Relaxed structures from a DFT study of interstitial Ni in GaSb (F-43m)

They can include metastable forms and reference structures, such as a clean host or a free molecule. Learned potentials proposed many of the starting structures, and made any amorphous part.

A periodic cell (Ga27NiSb27, charge -2), relaxed in r2SCAN+rVV10:
55
Lattice="9.157 0 -9.157 0 9.157 -9.157 9.157 9.157 0" pbc="T T T"
Sb 13.907 13.757 -16.87
Sb 10.725 10.796 -16.785
Sb 16.828 16.892 -16.823
Ga 9.22 6.21 -15.292
Ga 12.289 9.349 -15.189
Ga 12.707 14.843 -14.812
Sb 16.873 13.774 -13.874
Sb 13.769 11.038 -13.773
Sb 13.77 17.03 -13.785
Sb 10.726 7.741 -13.741
Sb 7.681 10.73 -13.725
Sb 10.569 13.735 -13.561
Ni 13.053 13.334 -13.05
Ga 14.796 14.852 -12.677
Ga 9.187 3.151 -12.252
Ga 15.197 9.36 -12.287
Ga 12.22 6.166 -12.206
Ga 8.959 8.966 -12.206
Ga 11.804 11.915 -11.868
Sb 7.353 7.317 -10.885
Sb 10.687 4.662 -10.674
Sb 13.757 7.747 -10.724
Sb 4.623 10.727 -10.665
Sb 16.793 10.8 -10.72
Sb 7.652 13.79 -10.678
Sb 10.699 16.891 -10.691
Sb 13.515 13.692 -10.562
Sb 10.438 10.344 -10.454
Ga 6.144 9.046 -9.264
Ga 9.186 0.136 -9.18
Ga 6.091 3.139 -9.181
Ga 12.262 3.146 -9.174
Ga 3.019 6.215 -9.097
Ga 9.145 6.269 -9.15
Ga 9.142 12.215 -9.133
Ga 12.205 8.984 -8.979
Sb 7.734 10.53 -7.72
Sb 13.728 10.731 -7.685
Sb 7.631 4.637 -7.635
Sb 4.569 7.735 -7.589
Sb 10.678 13.787 -7.638
Sb 10.888 7.33 -7.38
Ga 6.304 12.142 -6.275
Ga 6.156 0.148 -6.159
Ga 3.07 3.093 -6.123
Ga 9.178 3.135 -6.095
Ga 6.112 6.16 -6.104
Ga 9.283 9.044 -6.143
Sb 4.585 4.626 -4.579
Sb 7.595 7.744 -4.57
Sb 10.67 10.733 -4.618
Ga 3.062 0.128 -3.063
Ga 6.13 3.094 -3.058
Ga 9.105 6.226 -3.016
Ga 6.149 6.211 -0.063

A periodic cell (Ga27NiSb27, charge -1, atomic moments summing to 0.5 μB), relaxed in r2SCAN+rVV10:
55
Lattice="9.157 0 -9.157 0 9.157 -9.157 9.157 9.157 0" pbc="T T T"
Sb 10.716 10.752 -16.793
Sb 13.841 13.756 -16.844
Sb 16.827 16.85 -16.818
Ga 12.275 9.31 -15.197
Ga 12.489 15.03 -14.994
Sb 16.855 13.757 -13.827
Sb 13.773 16.971 -13.778
Sb 10.719 7.707 -13.745
Sb 7.672 10.732 -13.739
Sb 13.713 10.983 -13.712
Sb 10.604 13.727 -13.593
Ni 13.126 13.51 -13.132
Ga 14.979 15.019 -12.497
Ga 15.203 9.317 -12.268
Ga 9.182 3.109 -12.237
Ga 12.217 6.149 -12.206
Ga 9.015 9.026 -12.223
Ga 11.898 12.014 -11.909
Sb 7.447 7.412 -10.82
Sb 10.692 4.625 -10.684
Sb 13.754 7.71 -10.714
Sb 4.613 10.719 -10.677
Sb 16.8 10.754 -10.711
Sb 7.649 13.765 -10.678
Sb 10.702 16.854 -10.695
Sb 13.586 13.714 -10.603
Sb 10.491 10.425 -10.499
Ga 9.185 0.08 -9.179
Ga 6.114 3.109 -9.186
Ga 12.245 3.11 -9.17
Ga 9.15 6.181 -9.159
Ga 6.124 9.081 -9.233
Ga 3.027 6.185 -9.107
Ga 9.121 12.198 -9.117
Ga 12.22 9.032 -9.024
Sb 7.672 10.571 -7.67
Sb 13.738 10.73 -7.674
Sb 7.63 4.619 -7.631
Sb 4.569 7.711 -7.596
Sb 10.68 13.76 -7.643
Sb 10.809 7.422 -7.463
Ga 6.162 0.11 -6.163
Ga 6.214 12.189 -6.201
Ga 3.071 3.085 -6.117
Ga 9.188 3.111 -6.115
Ga 0.055 6.168 -6.129
Ga 6.111 6.15 -6.106
Ga 9.238 9.084 -6.122
Sb 4.585 4.617 -4.58
Sb 7.596 7.719 -4.569
Sb 10.682 10.718 -4.608
Ga 3.062 0.089 -3.058
Ga 6.123 3.087 -3.063
Ga 9.111 6.198 -3.024
Ga 6.139 6.172 -0.048

A periodic cell (Ga27NiSb27, charge +2), relaxed in r2SCAN+rVV10:
55
Lattice="9.157 0 -9.157 0 9.157 -9.157 9.157 9.157 0" pbc="T T T"
Sb 10.693 10.681 -16.764
Sb 13.717 13.724 -16.81
Sb 16.764 16.776 -16.788
Ga 15.225 12.225 -15.266
Ga 18.288 15.274 -15.264
Ga 12.192 9.142 -15.247
Sb 13.703 16.727 -13.822
Sb 10.666 7.604 -13.734
Sb 7.632 10.679 -13.703
Sb 13.72 10.662 -13.748
Sb 10.658 13.722 -13.744
Sb 16.751 13.712 -13.724
Ga 12.189 6.096 -12.208
Ga 6.102 6.176 -12.207
Ga 9.154 9.141 -12.207
Ga 3.078 9.151 -12.159
Ga 15.232 9.155 -12.21
Ga 12.149 12.171 -12.25
Ga 18.303 12.203 -12.212
Ni 12.939 16.001 -11.456
Sb 10.662 4.56 -10.688
Sb 7.628 7.638 -10.659
Sb 13.706 7.621 -10.693
Sb 4.577 10.678 -10.662
Sb 10.651 10.662 -10.677
Sb 16.751 10.684 -10.698
Sb 7.585 13.722 -10.684
Sb 13.667 13.677 -10.73
Sb 10.572 16.729 -10.695
Ga 12.186 3.061 -9.163
Ga 9.144 6.1 -9.165
Ga 15.233 6.123 -9.167
Ga 12.191 9.157 -9.166
Ga 9.13 12.225 -9.176
Ga 9.129 0.08 -9.126
Ga 6.098 3.089 -9.141
Ga 3.027 6.178 -9.137
Ga 6.104 9.179 -9.139
Sb 10.649 7.631 -7.65
Sb 7.622 4.582 -7.62
Sb 4.581 7.639 -7.617
Sb 7.63 10.696 -7.612
Sb 13.7 10.685 -7.645
Sb 10.67 13.711 -7.645
Ga 12.146 6.074 -6.162
Ga 6.11 0.079 -6.108
Ga 9.132 3.051 -6.107
Ga 6.074 6.099 -6.101
Ga 9.138 9.156 -6.102
Ga 12.18 12.203 -6.093
Sb 4.55 4.562 -4.581
Sb 7.591 7.626 -4.594
Sb 10.686 10.617 -4.553
Ga 6.073 3.061 -3.058
Ga 9.082 6.072 -3.098

A periodic cell (Ga27NiSb27, charge +2, atomic moments summing to 1.4 μB), relaxed in r2SCAN+rVV10 with forces of up to 0.11 eV/Å left:
55
Lattice="9.157 0 -9.157 0 9.157 -9.157 9.157 9.157 0" pbc="T T T"
Sb 10.7 10.687 -16.769
Sb 13.72 13.733 -16.801
Sb 16.762 16.774 -16.788
Ga 12.19 9.134 -15.255
Ga 15.22 12.217 -15.259
Ga 18.295 15.271 -15.263
Sb 13.661 16.753 -13.816
Sb 10.665 7.612 -13.734
Sb 7.626 10.685 -13.698
Sb 13.716 10.659 -13.747
Sb 10.655 13.719 -13.744
Sb 16.739 13.74 -13.738
Ga 12.142 12.155 -12.254
Ga 6.099 6.144 -12.168
Ga 12.187 6.098 -12.212
Ga 9.145 9.135 -12.211
Ga 15.227 9.15 -12.204
Ga 3.06 9.189 -12.169
Ga 18.29 12.217 -12.204
Ni 12.934 16.012 -11.463
Sb 10.666 4.567 -10.689
Sb 7.626 7.638 -10.652
Sb 13.706 7.618 -10.69
Sb 4.581 10.691 -10.658
Sb 10.648 10.657 -10.678
Sb 16.761 10.671 -10.697
Sb 13.679 13.645 -10.726
Sb 7.594 13.727 -10.68
Sb 10.576 16.757 -10.736
Ga 12.191 3.065 -9.164
Ga 9.149 6.093 -9.167
Ga 15.235 6.116 -9.168
Ga 12.195 9.151 -9.17
Ga 9.137 12.218 -9.177
Ga 9.139 0.051 -9.104
Ga 6.128 3.057 -9.107
Ga 3.07 6.151 -9.143
Ga 6.105 9.177 -9.142
Sb 10.647 7.639 -7.653
Sb 10.663 13.74 -7.662
Sb 7.631 4.59 -7.612
Sb 4.591 7.641 -7.618
Sb 7.626 10.707 -7.612
Sb 13.699 10.671 -7.632
Ga 12.133 6.069 -6.163
Ga 6.128 0.049 -6.097
Ga 9.132 3.035 -6.109
Ga 6.075 6.092 -6.097
Ga 9.13 9.151 -6.109
Ga 12.188 12.218 -6.108
Sb 4.55 4.569 -4.579
Sb 7.586 7.635 -4.593
Sb 10.656 10.66 -4.584
Ga 6.074 3.063 -3.055
Ga 9.079 6.066 -3.109

A periodic cell (Ga64NiSb64, charge +2), relaxed in r2SCAN+rVV10:
129
Lattice="-12.2093 0 12.2093 0 12.2093 12.2093 -12.2093 12.2093 0" pbc="T T T"
Ga -3.06 3.065 0.005
Ga -6.099 3.065 3.046
Ga -12.194 9.17 3.042
Ga -3.05 0.015 3.055
Ga -9.146 6.11 3.056
Ga -3.048 6.104 3.056
Ga -6.099 9.166 3.071
Ga -9.144 12.216 3.073
Sb -4.581 4.579 4.579
Sb -7.628 7.632 4.582
Sb -10.678 10.682 4.579
Sb -13.732 13.731 4.581
Ga -6.07 0.081 6.106
Ga -9.159 3.052 6.119
Ga -3.045 3.067 6.099
Ga -12.206 6.116 6.109
Ga -6.106 6.108 6.105
Ga -15.273 9.169 6.119
Ga -9.153 9.163 6.108
Ga -3.06 9.155 6.1
Ga -12.21 12.208 6.104
Ga -9.166 15.257 6.101
Sb -7.631 4.576 7.634
Sb -10.679 7.633 7.635
Sb -4.581 7.628 7.63
Sb -13.736 10.681 7.635
Sb -7.628 10.686 7.633
Sb -10.684 13.728 7.629
Sb -13.734 16.789 7.63
Sb -16.763 13.755 7.661
Ga -0.043 9.135 9.128
Ga -12.212 15.258 9.148
Ga -9.185 18.282 9.127
Ga -12.194 3.051 9.155
Ga -6.097 3.081 9.167
Ga -15.259 6.111 9.168
Ga -9.153 6.11 9.161
Ga -3.06 6.103 9.151
Ga -18.294 9.22 9.167
Ga -12.206 9.163 9.161
Ga -6.102 9.163 9.157
Ga -21.323 12.214 9.202
Ga -15.24 12.216 9.17
Ga -9.154 12.215 9.16
Ga -3.056 12.213 9.159
Ga -6.105 15.27 9.163
Sb -10.68 4.576 10.682
Sb -13.732 7.632 10.685
Sb -7.63 7.635 10.684
Sb -16.765 10.701 10.706
Sb -10.681 10.686 10.686
Sb -4.577 10.686 10.684
Sb -13.728 13.742 10.692
Sb -7.628 13.738 10.686
Sb -19.82 13.753 10.705
Sb -16.783 16.798 10.697
Sb -10.695 16.771 10.684
Sb -13.753 19.829 10.682
Ga -12.208 0.082 12.246
Ga -9.146 3.083 12.217
Ga -18.285 6.138 12.24
Ga -12.209 6.108 12.208
Ga -6.097 6.128 12.216
Ga -21.36 9.221 12.228
Ga -15.242 9.166 12.215
Ga -9.156 9.163 12.211
Ga -3.049 9.172 12.207
Ga -18.297 12.23 12.226
Ga -12.201 12.219 12.214
Ga -6.103 12.214 12.21
Ga -15.251 15.277 12.214
Ga -9.151 15.27 12.209
Ga -12.208 18.325 12.198
Sb -13.735 4.578 13.732
Sb -10.684 7.628 13.732
Sb -13.728 10.689 13.74
Sb -7.63 10.686 13.736
Sb -10.679 13.742 13.74
Sb -4.578 13.734 13.735
Sb -19.825 16.798 13.74
Sb -13.727 16.796 13.743
Sb -7.627 16.794 13.73
Sb -10.66 19.835 13.714
Sb -16.778 19.854 13.744
Sb -13.723 22.895 13.73
Sb -16.77 7.654 13.753
Sb -19.818 10.701 13.757
Sb -16.77 13.749 13.753
Sb -22.861 13.756 13.76
Ga -12.215 3.067 15.269
Ga -9.163 6.103 15.253
Ga -12.213 9.155 15.254
Ga -6.106 9.172 15.263
Ga -15.249 12.217 15.273
Ga -9.154 12.213 15.258
Ga -18.308 15.276 15.272
Ga -12.203 15.273 15.267
Ga -15.256 18.329 15.266
Sb -13.737 7.629 16.786
Sb -16.783 10.689 16.794
Sb -10.693 10.685 16.773
Sb -19.832 13.741 16.795
Sb -13.725 13.741 16.797
Sb -7.638 13.745 16.783
Sb -22.893 16.789 16.789
Sb -16.778 16.795 16.795
Sb -10.679 16.79 16.795
Sb -19.84 19.828 16.768
Sb -13.731 19.845 16.792
Sb -16.794 22.895 16.799
Ga -12.212 6.109 18.311
Ga -9.183 9.134 18.27
Ga -18.309 12.219 18.321
Ga -12.206 12.206 18.318
Ga -15.255 15.273 18.32
Ga -18.324 18.324 18.314
Sb -13.752 10.685 19.829
Sb -16.783 13.742 19.844
Sb -19.838 16.77 19.826
Sb -13.727 16.789 19.844
Sb -22.895 19.838 19.836
Sb -19.838 22.865 19.76
Sb -10.659 13.691 19.862
Sb -16.809 19.835 19.862
Ni -20.593 22.138 22.14
Sb -13.74 13.745 22.885
Sb -16.794 16.795 22.896
Sb -19.868 19.79 22.864
Sb -22.974 22.867 22.892

A periodic cell (Ga27NiSb27), relaxed in r2SCAN+rVV10 with forces of up to 0.16 eV/Å left:
55
Lattice="9.157 0 -9.157 0 9.157 -9.157 9.157 9.157 0" pbc="T T T"
Sb 13.832 13.672 -16.892
Sb 10.71 10.775 -16.688
Sb 16.654 16.791 -16.652
Ga 12.307 15.202 -15.41
Ga 9.178 12.319 -15.151
Sb 10.7 7.608 -13.756
Sb 13.817 10.575 -13.812
Sb 16.875 13.668 -13.819
Sb 7.637 10.693 -13.715
Sb 10.896 13.799 -13.694
Sb 13.633 16.642 -13.628
Ga 12.295 12.071 -12.286
Ga 15.39 15.196 -12.285
Ga 9.176 9.137 -12.228
Ga 6.123 12.219 -12.193
Ga 9.314 15.34 -12.111
Ga 12.084 18.235 -12.096
Ni 11.777 15.514 -11.851
Sb 13.7 13.781 -10.852
Sb 10.702 4.565 -10.702
Sb 7.653 7.608 -10.71
Sb 13.758 7.618 -10.7
Sb 4.582 10.633 -10.722
Sb 10.713 10.664 -10.717
Sb 16.695 10.772 -10.697
Sb 7.715 13.749 -10.721
Sb 10.427 17.079 -10.423
Ga 12.098 15.322 -9.328
Ga 9.179 6.09 -9.174
Ga 6.098 9.109 -9.186
Ga 12.234 9.149 -9.175
Ga 3.068 12.172 -9.2
Ga 9.181 12.179 -9.186
Ga 6.177 15.263 -9.211
Ga 6.023 3.152 -9.147
Ga 8.869 0.274 -8.853
Sb 4.557 7.557 -7.712
Sb 10.714 7.615 -7.656
Sb 7.668 10.619 -7.685
Sb 10.707 13.746 -7.713
Sb 7.646 4.595 -7.628
Sb 13.724 10.69 -7.626
Ga 3.069 9.088 -6.16
Ga 6.156 12.146 -6.16
Ga 9.199 15.255 -6.163
Ga 6.112 6.116 -6.113
Ga 9.184 9.123 -6.113
Ga 12.193 12.22 -6.123
Ga 5.963 0.013 -5.949
Sb 4.594 4.565 -4.596
Sb 7.71 7.571 -4.572
Sb 10.711 10.639 -4.586
Ga 3.078 6.086 -3.071
Ga 6.17 9.092 -3.065
Ga 9.197 12.173 -3.061

A periodic cell (Ga27NiSb27, charge +2), relaxed in HSE06 with forces of up to 0.11 eV/Å left:
55
Lattice="9.157 0 -9.157 0 9.157 -9.157 9.157 9.157 0" pbc="T T T"
Sb 10.693 10.682 -16.769
Sb 13.717 13.728 -16.811
Sb 16.762 16.772 -16.792
Ga 15.221 12.217 -15.267
Ga 18.293 15.279 -15.26
Ga 12.189 9.141 -15.245
Sb 10.646 13.72 -13.75
Sb 13.711 16.729 -13.82
Sb 10.667 7.611 -13.73
Sb 7.628 10.682 -13.703
Sb 13.72 10.664 -13.744
Sb 16.759 13.704 -13.732
Ga 12.147 12.17 -12.254
Ga 12.19 6.094 -12.208
Ga 6.114 6.17 -12.214
Ga 9.154 9.142 -12.208
Ga 15.23 9.147 -12.209
Ga 3.073 9.166 -12.164
Ga 18.306 12.202 -12.203
Ni 12.945 16.006 -11.451
Sb 10.664 4.568 -10.688
Sb 7.628 7.642 -10.661
Sb 13.704 7.624 -10.694
Sb 4.578 10.682 -10.661
Sb 10.654 10.667 -10.679
Sb 16.745 10.686 -10.703
Sb 7.587 13.726 -10.682
Sb 13.674 13.671 -10.725
Sb 10.575 16.73 -10.689
Ga 12.185 3.06 -9.163
Ga 9.145 6.097 -9.165
Ga 15.23 6.118 -9.17
Ga 12.19 9.149 -9.169
Ga 9.13 12.218 -9.178
Ga 9.121 0.087 -9.124
Ga 6.104 3.083 -9.133
Ga 3.022 6.172 -9.126
Ga 6.105 9.175 -9.137
Sb 13.694 10.686 -7.65
Sb 7.62 4.59 -7.621
Sb 4.578 7.642 -7.614
Sb 10.651 7.63 -7.649
Sb 7.628 10.698 -7.612
Sb 10.665 13.705 -7.64
Ga 12.147 6.068 -6.159
Ga 6.114 0.087 -6.117
Ga 9.126 3.042 -6.114
Ga 6.074 6.096 -6.098
Ga 9.137 9.15 -6.104
Ga 12.19 12.203 -6.091
Sb 4.551 4.566 -4.578
Sb 7.591 7.629 -4.593
Sb 10.679 10.63 -4.562
Ga 6.076 3.059 -3.057
Ga 9.081 6.069 -3.096

A periodic cell (Ga27NiSb27, charge +1, net moment 1 μB), relaxed in HSE06 with forces of up to 0.11 eV/Å left:
55
Lattice="9.157 0 -9.157 0 9.157 -9.157 9.157 9.157 0" pbc="T T T"
Sb 10.7 10.662 -16.808
Sb 13.739 13.727 -16.796
Sb 16.809 16.762 -16.809
Ga 12.208 9.148 -15.25
Sb 10.684 7.629 -13.732
Sb 7.644 10.69 -13.731
Sb 13.736 10.681 -13.738
Sb 10.606 13.719 -13.72
Sb 16.795 13.727 -13.74
Sb 13.745 16.893 -13.746
Ni 12.998 14.449 -12.989
Ga 6.146 6.124 -12.231
Ga 9.154 9.139 -12.218
Ga 15.25 9.149 -12.207
Ga 12.188 12.132 -12.182
Sb 10.684 4.577 -10.684
Sb 7.627 7.639 -10.665
Sb 13.731 7.628 -10.684
Sb 4.591 10.698 -10.682
Sb 10.659 10.661 -10.66
Sb 16.809 10.661 -10.701
Sb 7.623 13.738 -10.68
Sb 10.694 16.784 -10.69
Sb 13.72 13.712 -10.598
Ga 9.165 6.094 -9.165
Ga 12.22 9.141 -9.152
Ga 9.154 12.222 -9.151
Ga 9.166 18.294 -9.165
Ga 6.177 2.999 -9.14
Ga 3.032 6.131 -9.116
Ga 6.099 9.165 -9.148
Sb 7.635 4.597 -7.63
Sb 4.588 7.643 -7.617
Sb 10.665 7.639 -7.63
Sb 7.633 10.693 -7.631
Sb 13.736 10.687 -7.641
Sb 10.681 13.736 -7.62
Ga 6.177 0.022 -6.169
Ga 9.148 3.001 -6.169
Ga 3.063 3.054 -6.105
Ga 0.009 6.097 -6.093
Ga 6.101 6.101 -6.096
Ga 12.235 6.13 -6.148
Ga 9.151 9.165 -6.097
Ga 6.108 12.202 -6.107
Sb 4.58 4.581 -4.578
Sb 7.619 7.645 -4.584
Sb 10.683 10.697 -4.59
Ga 0.01 3.05 -3.052
Ga 6.108 3.056 -3.058
Ga 3.052 6.097 -3.051
Ga 3.031 0.038 -3.029
Ga 9.121 6.134 -3.029
Ga 3.053 3.05 -0.009
Ga 6.095 6.098 -0.007

A periodic cell (Ga27NiSb27), relaxed in HSE06:
55
Lattice="9.157 0 -9.157 0 9.157 -9.157 9.157 9.157 0" pbc="T T T"
Sb 10.7 10.669 -16.799
Sb 13.733 13.729 -16.787
Sb 16.803 16.757 -16.802
Ga 9.166 12.178 -15.289
Ga 15.299 18.296 -15.294
Ga 12.218 9.155 -15.249
Ga 12.221 15.243 -15.25
Sb 10.684 7.636 -13.73
Sb 7.638 10.674 -13.742
Sb 13.74 10.693 -13.74
Sb 16.79 13.73 -13.735
Sb 10.614 13.755 -13.725
Sb 13.729 16.847 -13.73
Ni 13.018 14.45 -13.008
Ga 9.159 9.159 -12.199
Ga 15.249 9.156 -12.216
Ga 6.11 12.202 -12.22
Ga 12.228 12.226 -12.221
Ga 15.25 15.241 -12.222
Sb 10.679 4.583 -10.679
Sb 7.612 7.623 -10.696
Sb 13.73 7.635 -10.683
Sb 4.582 10.692 -10.683
Sb 10.695 10.708 -10.693
Sb 16.801 10.668 -10.701
Sb 7.616 13.736 -10.68
Sb 10.688 16.784 -10.685
Sb 13.733 13.751 -10.608
Ga 6.14 3.018 -9.158
Ga 9.152 6.115 -9.154
Ga 15.244 6.093 -9.16
Ga 6.102 9.153 -9.161
Ga 12.201 9.158 -9.158
Ga 9.165 12.221 -9.161
Ga 9.164 18.3 -9.162
Ga 3.038 6.122 -9.121
Sb 7.637 4.575 -7.634
Sb 4.584 7.638 -7.617
Sb 10.693 7.623 -7.616
Sb 7.645 10.676 -7.645
Sb 13.744 10.672 -7.635
Sb 10.685 13.734 -7.616
Ga 3.069 3.044 -6.106
Ga 0.009 6.093 -6.088
Ga 6.109 6.093 -6.105
Ga 9.163 9.152 -6.101
Ga 6.119 12.203 -6.115
Sb 4.579 4.579 -4.577
Sb 7.619 7.64 -4.582
Sb 10.684 10.692 -4.582
Ga 0.007 3.055 -3.056
Ga 3.041 0.021 -3.04
Ga 3.051 6.101 -3.049
Ga 9.122 6.125 -3.033
Ga 3.056 3.055 -0.005

A periodic cell (Ga27NiSb27, charge +4), relaxed in HSE06 with forces of up to 0.11 eV/Å left:
55
Lattice="9.157 0 -9.157 0 9.157 -9.157 9.157 9.157 0" pbc="T T T"
Sb 10.708 10.682 -16.772
Sb 13.716 13.732 -16.8
Sb 16.758 16.753 -16.788
Ga 9.148 6.129 -15.255
Ga 12.184 9.136 -15.253
Ga 15.206 12.227 -15.258
Sb 10.632 13.708 -13.752
Sb 16.745 13.726 -13.752
Sb 13.66 16.732 -13.822
Sb 10.669 7.607 -13.728
Sb 7.623 10.676 -13.689
Sb 13.711 10.652 -13.748
Ga 12.121 12.147 -12.271
Ga 9.149 3.066 -12.186
Ga 12.195 6.104 -12.215
Ga 9.149 9.134 -12.217
Ga 15.214 9.147 -12.212
Ga 6.128 6.142 -12.142
Ga 3.074 9.213 -12.141
Ni 12.905 15.972 -11.497
Sb 13.668 13.627 -10.752
Sb 10.574 16.753 -10.756
Sb 10.676 4.571 -10.689
Sb 13.701 7.615 -10.691
Sb 10.64 10.65 -10.676
Sb 16.751 10.662 -10.719
Sb 7.594 13.735 -10.673
Sb 7.632 7.642 -10.633
Sb 4.597 10.703 -10.645
Ga 12.189 3.075 -9.165
Ga 9.155 6.089 -9.172
Ga 15.225 6.124 -9.171
Ga 12.186 9.146 -9.18
Ga 9.14 12.231 -9.184
Ga 9.121 0.066 -9.073
Ga 6.139 3.05 -9.082
Ga 3.086 6.171 -9.114
Ga 6.122 9.201 -9.13
Sb 10.638 7.633 -7.653
Sb 10.661 13.734 -7.66
Sb 7.634 4.588 -7.612
Sb 4.608 7.652 -7.608
Sb 7.635 10.72 -7.598
Sb 13.679 10.652 -7.637
Ga 12.115 6.066 -6.171
Ga 6.144 0.059 -6.102
Ga 9.123 3.023 -6.121
Ga 3.058 3.074 -6.103
Ga 6.08 6.09 -6.1
Ga 9.13 9.155 -6.111
Sb 4.557 4.571 -4.572
Sb 7.578 7.638 -4.601
Sb 10.658 10.656 -4.599
Ga 6.085 3.077 -3.057
Ga 9.062 6.072 -3.125

A periodic cell (Ga27NiSb27, charge +4), relaxed in HSE06:
55
Lattice="9.157 0 -9.157 0 9.157 -9.157 9.157 9.157 0" pbc="T T T"
Sb 10.695 10.685 -16.767
Sb 13.714 13.725 -16.803
Sb 16.758 16.751 -16.794
Ga 9.145 6.13 -15.25
Ga 12.188 9.146 -15.256
Ga 15.211 12.215 -15.272
Sb 16.759 13.701 -13.765
Sb 13.697 16.778 -13.833
Sb 10.672 7.609 -13.729
Sb 7.634 10.683 -13.703
Sb 13.713 10.655 -13.743
Sb 10.658 13.725 -13.731
Ga 9.139 3.074 -12.19
Ga 6.146 6.104 -12.19
Ga 12.192 6.105 -12.214
Ga 9.148 9.144 -12.215
Ga 15.222 9.154 -12.21
Ga 12.153 12.177 -12.24
Ni 12.92 15.989 -11.478
Sb 10.671 4.568 -10.686
Sb 7.625 7.626 -10.663
Sb 13.701 7.615 -10.69
Sb 4.573 10.679 -10.672
Sb 10.647 10.654 -10.679
Sb 16.759 10.662 -10.706
Sb 13.716 13.61 -10.687
Sb 7.591 13.724 -10.679
Sb 10.564 16.789 -10.706
Ga 12.189 3.067 -9.167
Ga 9.149 6.102 -9.167
Ga 15.224 6.118 -9.174
Ga 6.096 9.175 -9.153
Ga 12.185 9.153 -9.174
Ga 9.126 12.217 -9.184
Ga 9.109 0.077 -9.079
Ga 6.149 3.034 -9.081
Ga 3.04 6.119 -9.092
Sb 7.635 4.586 -7.608
Sb 4.581 7.631 -7.619
Sb 10.648 7.626 -7.646
Sb 7.61 10.686 -7.626
Sb 13.692 10.656 -7.636
Sb 10.64 13.706 -7.643
Ga 6.151 0.072 -6.119
Ga 3.051 3.077 -6.103
Ga 9.141 3.052 -6.104
Ga 6.079 6.104 -6.099
Ga 12.147 6.084 -6.149
Ga 9.119 9.153 -6.121
Sb 4.559 4.569 -4.573
Sb 7.588 7.629 -4.589
Sb 10.631 10.683 -4.62
Ga 3.014 0.095 -3.056
Ga 6.081 3.067 -3.059
Ga 9.088 6.088 -3.091

A periodic cell (Ga27NiSb27, charge +3, net moment 1 μB), relaxed in HSE06:
55
Lattice="9.157 0 -9.157 0 9.157 -9.157 9.157 9.157 0" pbc="T T T"
Sb 10.691 10.681 -16.768
Sb 13.713 13.727 -16.802
Sb 16.76 16.761 -16.79
Ga 9.141 6.128 -15.258
Ga 12.19 9.144 -15.253
Ga 15.218 12.218 -15.272
Sb 16.759 13.708 -13.755
Sb 13.693 16.774 -13.815
Sb 10.667 7.609 -13.731
Sb 7.628 10.678 -13.704
Sb 13.717 10.657 -13.748
Sb 10.66 13.721 -13.737
Ga 9.134 3.072 -12.2
Ga 6.136 6.112 -12.203
Ga 12.189 6.101 -12.21
Ga 9.145 9.142 -12.208
Ga 15.226 9.155 -12.209
Ga 12.156 12.175 -12.242
Ni 12.932 15.996 -11.466
Sb 10.664 4.566 -10.685
Sb 7.619 7.624 -10.661
Sb 13.705 7.615 -10.692
Sb 4.569 10.682 -10.671
Sb 10.649 10.657 -10.68
Sb 16.764 10.663 -10.7
Sb 13.721 13.602 -10.68
Sb 7.595 13.728 -10.684
Sb 10.576 16.779 -10.704
Ga 12.187 3.067 -9.163
Ga 9.146 6.102 -9.162
Ga 15.228 6.118 -9.169
Ga 12.188 9.155 -9.172
Ga 9.128 12.22 -9.181
Ga 9.114 0.07 -9.095
Ga 6.15 3.033 -9.088
Ga 3.038 6.12 -9.11
Ga 6.093 9.177 -9.148
Sb 7.635 4.581 -7.606
Sb 4.579 7.626 -7.621
Sb 10.649 7.629 -7.649
Sb 7.613 10.688 -7.631
Sb 13.694 10.661 -7.632
Sb 10.646 13.711 -7.641
Ga 6.141 0.07 -6.123
Ga 9.14 3.047 -6.098
Ga 3.041 3.075 -6.107
Ga 6.079 6.103 -6.096
Ga 12.145 6.086 -6.149
Ga 9.122 9.156 -6.12
Sb 4.557 4.566 -4.577
Sb 7.591 7.63 -4.591
Sb 10.632 10.685 -4.61
Ga 3.014 0.098 -3.064
Ga 6.078 3.066 -3.054
Ga 9.092 6.087 -3.096

A periodic cell (Ga27NiSb27, charge -2), relaxed in HSE06 with forces of up to 0.13 eV/Å left:
55
Lattice="9.157 0 -9.157 0 9.157 -9.157 9.157 9.157 0" pbc="T T T"
Sb 13.901 13.762 -16.875
Sb 10.725 10.792 -16.783
Sb 16.827 16.89 -16.817
Ga 9.222 6.202 -15.291
Ga 12.291 9.339 -15.191
Ga 12.714 14.846 -14.812
Sb 16.874 13.772 -13.871
Sb 13.768 11.024 -13.767
Sb 13.767 17.035 -13.783
Sb 10.721 7.742 -13.737
Sb 7.684 10.729 -13.723
Sb 10.575 13.743 -13.568
Ni 13.057 13.329 -13.05
Ga 14.8 14.857 -12.683
Ga 15.201 9.347 -12.286
Ga 9.191 3.153 -12.249
Ga 12.215 6.165 -12.205
Ga 8.957 8.966 -12.195
Ga 11.802 11.935 -11.858
Sb 7.36 7.307 -10.886
Sb 10.678 4.672 -10.664
Sb 13.748 7.746 -10.719
Sb 4.623 10.72 -10.655
Sb 16.792 10.799 -10.722
Sb 7.655 13.785 -10.684
Sb 10.697 16.895 -10.69
Sb 13.528 13.702 -10.567
Sb 10.44 10.349 -10.456
Ga 6.159 9.04 -9.27
Ga 9.182 0.134 -9.179
Ga 6.091 3.141 -9.179
Ga 12.257 3.147 -9.175
Ga 3.022 6.214 -9.106
Ga 9.144 6.287 -9.149
Ga 9.139 12.212 -9.13
Ga 12.192 8.984 -8.975
Sb 7.725 10.534 -7.714
Sb 13.723 10.732 -7.686
Sb 7.64 4.645 -7.642
Sb 4.574 7.735 -7.598
Sb 10.682 13.785 -7.643
Sb 10.887 7.32 -7.386
Ga 6.292 12.151 -6.271
Ga 6.151 0.15 -6.155
Ga 9.287 9.039 -6.159
Ga 3.064 3.089 -6.118
Ga 9.179 3.139 -6.094
Ga 6.116 6.163 -6.109
Sb 4.587 4.63 -4.581
Sb 7.605 7.743 -4.576
Sb 10.66 10.724 -4.618
Ga 3.061 0.128 -3.062
Ga 6.124 3.088 -3.057
Ga 9.112 6.225 -3.019
Ga 6.152 6.208 -0.066
